According to PBEsol, AlAs3In2 (space group C2, monoclinic) has a volume of 26 Å³ per atom. At the PBEsol level, AlBNa2S4 (space group C2, monoclinic) shows a volume of 19 Å³ per atom. At the PBEsol level, AuCa2Pd (space group P2_1/m, monoclinic) shows a volume of 24 Å³ per atom. At the r²SCAN+D3(BJ) level, Bi2Te3 (space group Pnma) shows a volume of 35 Å³ per atom. Experimentally, Bi2Te3 (R-3m) has a volume of 33.95 Å³/atom (diffraction). According to PBEsol, Fe2Ni3Pt (space group P1, triclinic) has a volume of 12 Å³ per atom. According to MACE-MPA-0 (machine-learned potential), BaLaMg5Si3 (space group Imm2, orthorhombic) has a volume of 24 Å³ per atom. At the rigid-ion Morse (force field) level, Ba2O8Sr4Ti (space group I4/mmm, tetragonal) shows a volume of 18 Å³ per atom. According to MACE-MPA-0 (machine-learned potential), Ga2AsSb (space group C2/m) has a volume of 21 Å³ per atom. According to r2SCAN, PtNi5 (space group P4/mmm) has a volume of 11 Å³ per atom. According to r2SCAN, Al2IrRu3Ta2 (space group P4mm, tetragonal) has a volume of 15 Å³ per atom. According to HSE06, Br5Cs2ITi (space group I4mm, tetragonal) has a volume of 38 Å³ per atom. According to r2SCAN, Ag2AlGaO8Zn4 (space group Amm2, orthorhombic) has a volume of 12 Å³ per atom.